DFT results

Task: estimate the PBEsol+DMFT result for Ti2V2GaS8 in Imm2.
Answer: largest lasting magnetic moment of any d shell in the paramagnetic regime 2.240 μB and largest instantaneous d-electron local moment 2.631 μB

Q: What does PET-OMat-S (machine-learned potential) give for the (001) facet of YAgSe2 in P2_12_12_1 (20.4 Å slab)?
A: The surface energy γ is 0.4 J/m².

Q: What does HSE06 give for a neutral vacancy on the F sublattice (VF) (site 3 of 3) in Ruddlesden-Popper K3Cu2F7 (24-atom simulation cell)?
A: The electronic density of states near the Fermi level (within about 0.4 eV) is 0.087 states/eV per atom, the spin polarization near the Fermi level is -100 %, the net magnetic moment of the simulation cell (spin only) is 3 μB and the max. atomic spin moment m_s is 0.701 μB.

Q: What does PBEsol give for the (110) facet of Mg3Y2 in P4/mmm (10.5 Å slab)?
A: The electronic density of states near the Fermi level (within about 0.2 eV) is 1.048 states/eV per atom.

Task: estimate the PBEsol result for the (10-10) facet of MgPtSn in P-62m (10.7 Å slab).
Answer: surface energy γ 1.3 J/m²

Task: estimate the r2SCAN result for Fe3B4 in Immm.
Answer: unit-cell parameter a 2.902 Å, cell parameter along the b axis 2.929 Å and unit-cell parameter c 12.75 Å

Q: What does r2SCAN give for Sc3Zn4SnSi in P-6?
A: The cell volume per atom is 18 A^3/atom.

Q: What does PBEsol give for the (110) facet of SrCa4Mg in P4/mmm (8.5 Å slab)?
A: The surface energy γ is 0.5 J/m².

Task: estimate the PBEsol result for the (010) facet of LaTaN2O in P2_1/m (5.8 Å slab).
Answer: calculated lowest direct band-gap energy E_dir 2.292 eV
Experiment gives bulk LaTaN2O (alloy, Imma) a band gap of 2.0 eV (optical measurement).

Task: estimate the rev-vdW-DF2 result for the (11-20) surface of Ti2CSb in R-3m (4.8 Å film) (remark: doubtful: it includes the strain energy of another functional's geometry).
Answer: surface energy γ 1.9 J/m²

Q: What does HSE06 give for the (11-20) surface of Pb3Sn2Se4Te in R3m (8.6 Å film)?
A: The electron affinity (EA) is 3.4 eV.

Task: estimate the HSE06 result for a Ga-for-In substitution (GaIn) (10-fold site) in Ba4SrIn6 in P-6m2 (1/18 substitution).
Answer: substitution energy 0.1 eV